Calculated properties

Formula; Space group; System; Theory; Remark; Result; experiment
(01-18)-oriented Fe4CoAl2 surface; #166; -; r2SCAN; -; work function 4.2 eV; -
La2Ni5B4; #12; -; r²SCAN+rVV10; -; volume 13 Å³ per atom; volume 12.73 Å³/atom (diffraction)
LaY3Sc4O12; Pm; -; r2SCAN; -; "shear modulus 87 GPa; Young's modulus 225 GPa"; -
TiOF; #123; -; r2SCAN; the magnetic order is undecided; net moment 0.0 μB per atom; -
CuNbO3; #12; ion: O, by: vacancy, directions: 1; r²SCAN+U (on a learned potential's structures, which DFT didn't relax again where its forces were small, with any size correction from that potential's own relaxations); -; migration barrier for O by vacancies along the easiest path 1.15 eV; -
Sillén-type BaBiO2Br; #63; -; r²SCAN+rVV10; -; "shear modulus 23 GPa; Young's modulus 58 GPa"; -
K2TiSi3O9; #146; -; HSE06; -; theoretical least direct gap 5.39 eV; -
(01-12)-oriented LiSr3TaO6 surface; #167; -; r2SCAN; may be polar; surface energy 1.9 J/m²; -
NiAl3; #62; -; r2SCAN; -; energy of the cheapest swap of two unlike atoms 2.29 eV; -
(10-12)-oriented HfTi2C3 surface; #164; -; the study of adsorption in HSE06+D4 (starting from r²SCAN's structures); -; adsorption energy of H by HSE06+D4 -0.87 eV; -
Hf2TcSi2; #127; -; r2SCAN; -; energy of formation -0.9 eV per atom; -
scheelite-type ScVO4; I41/a; -; the study of doping limits (r²SCAN, against HSE06's band edges); -; "n-type doping limit below the conduction-band bottom 0.21 eV; p-type doping limit above the valence-band top 1.54 eV"; -